PBEsol run on hcp Ir (space group P6_3/mmc) finished: bulk modulus = 385 GPa [lab value: Ir (Fm-3m): bulk modulus = 326 GPa (powder, synchrotron XRD in diamond anvil cell)]
DD-r²SCANH with spin-orbit coupling run on SrAgTiTaO6 (space group R3) finished: theoretical band gap = 3.59 eV
r2SCAN run on Sr2Bi2O2Se3 (space group C2/m) finished: formation energy = -1.69 eV/atom
r2SCAN run on Ac3Ni4Rh2B6C3(116) (space group I4/mmm), no spin finished: surface energy = 1.17 J/m2